First-principles data

Q: What does r2SCAN+U+rVV10 give for copper pyrovanadate in C2, No. 5?
A: The ΔH<sub>f</sub> is -1.76 eV/atom.

Task: estimate the DFT-HSE06 result for Ba2 Cd1 O6 Te1 in I4/m, No. 87.
Answer: theoretical VBM–CBM gap 3.02 eV
When Ba2 Cd1 O6 Te1 (I4/m) is measured, the band gap is 3.3 eV (powder, diffuse reflectance).

Q: What does DFT-r2SCAN give for the rubidium tantalum tungsten nitride Rb<sub>4</sub>Ta<sub>5</sub>W<sub>10</sub>N<sub>20</sub> in Amm2, No. 38?
A: The bulk elastic modulus is 218 GPa.

Q: What does r2SCAN+rVV10 give for the (101) surface plane of sodium magnesium gallium telluride NaMg<sub>2</sub>GaTe<sub>4</sub> in I-42m, No. 121 (remark: perhaps lowered by a distortion)?
A: The specific surface energy is 0.42 J/m^2.

Task: estimate the DFT-r2SCAN result for ScZrInB3 in P-3m1.
Answer: mass per unit volume 5.87 g cm⁻³, energy relative to competing phases 76 meV atom⁻¹, energy of cohesion 5.92 eV/atom and DOS at the Fermi level 0.43 per eV per atom

Task: estimate the DFT-r2SCAN result for Mn5Fe2 in C2/c.
Answer: mass per unit volume 6.88 g cm⁻³, energy relative to competing phases 81 meV atom⁻¹, energy of cohesion 3.56 eV/atom and DOS at the Fermi level 0.54 per eV per atom

Q: What does the Hubbard-I limit (on PBEsol, with multiplets scaled to measurement) give for the potassium terbium sulfide KTbS<sub>2</sub> in R-3m, No. 166?
A: The f-ion valence in the Hubbard-I approximation is 3 and the energy cost of promoting an electron from the occupied bands into the f states within Hubbard-I is 4.9 eV.

Task: estimate the r2SCAN+rVV10 result for the (111) surface of Bi6RhThO8(NO3)8 in Cm (remark: perhaps lowered by a distortion).
Answer: specific surface energy 0.35 J/m^2

Task: estimate the DFT-r2SCAN result for ThCoGa intermetallic in P4/nmm, No. 129.
Answer: mass per unit volume 9.81 g cm⁻³, energy relative to competing phases 43 meV atom⁻¹, energy of cohesion 4.93 eV/atom and DOS at the Fermi level 0.38 per eV per atom

Task: estimate the DFT-r2SCAN result for the (001) surface plane of neodymium nickel boride NdNiB in P4/nmm, No. 129 (nonmagnetic calculation).
Answer: work function 3.17 eV

Q: What does DFT-r2SCAN give for the (111) surface of Mg3Ni2Sn in Fd-3m (remark: on (111), next to Mg and Ni)?
A: The r2SCAN H<sub>2</sub>(g) dissociative chemisorption barrier is 0.47 eV, the transition-state energy E<sub>TS</sub> for dissociative adsorption of H<sub>2</sub> (r²SCAN) is 0.47 eV and the r2SCAN dissociative adsorption energy of H<sub>2</sub> (adjacent fragments) is -0.75 eV.

Task: estimate the the study of a defect in HSE06 (with r2SCAN's lattice and size correction) result for a substitutional F impurity at the O site in sodium dichromate in P-1, No. 2.
Answer: HSE06 trap depth of the deepest defect level, relative to the nearest band edge 1.57 eV and dopant donor level below the CBM (HSE06) 2.61 eV